Calculated properties

Ta2O4TeI in No. 8 by r²SCAN => cell volume per atom 19.9 A^3/atom
CaCd2Sb2 in P-3m1 by r2SCAN+rVV10 => cell volume per atom 28.4 A^3/atom [measured: volume = 28.44 Å³/atom (diffraction)]
KGaO2 in No. 122 by HSE => calculated Eg (direct) 4.85 eV
KInTe2 in No. 122 by GGA-PBE => magnetization M 0.00 μ_B/atom
Na2Mg(SeO4)2·2H2O in No. 2 by HSE => calculated band gap Eg 5.95 eV
NaAlI4 in No. 62 by r2SCAN+rVV10 => enthalpy of formation -1.01 eV/atom
KNiBr3 in No. 62 by r2SCAN+U+rVV10 => volumetric mass density 4.32 g cm⁻³, ΔE vs. competing phases 4 meV atom⁻¹
KNaMoO4 in No. 1 by r²SCAN => calculated Eg (direct) 4.92 eV
CsMoCl4 in No. 127 by r2SCAN+rVV10 => volumetric mass density 3.51 g cm⁻³, cohesive energy 3.61 eV/atom
Y3Cu3Sb4 in No. 220 by GGA-PBE => volumetric mass density 7.08 g cm⁻³, ΔE vs. competing phases -19 meV atom⁻¹, cohesive energy 4.13 eV/atom
YbAs2 in No. 63 by r²SCAN => magnetization M 0.00 μ_B/atom
AlHfF7 in No. 4 by r²SCAN => volumetric mass density 5.39 g cm⁻³, ΔE vs. competing phases 15 meV atom⁻¹, cohesive energy 5.76 eV/atom
Gd3Si2O6Cl5 in No. 12 by r²SCAN (remark: the magnetic order is undecided) => magnetization M 0.00 μ_B/atom
NH4SF3 in No. 12 by r2SCAN+D4 => enthalpy of formation -0.99 eV/atom
KCoO2 in Cmcm by r2SCAN+rVV10 => B0 44 GPa
RbW2I2Br5 in No. 43 by r2SCAN+U => volumetric mass density 5.29 g cm⁻³, ΔE vs. competing phases 39 meV atom⁻¹